[DFT (PBEsol)] rutile WO2 in P42/mnm, at 4.5 GPa: V/N = 10.8 Å³/atom [measured: WO2 (P21/c) at ambient pressure: volume = 11.09 Å³/atom (diffraction)]
[TM] Pb3Cd2S5 in R-3m (remark: doubtful: it includes the strain energy of another functional's geometry): enthalpy of formation = -0.59 eV atom⁻¹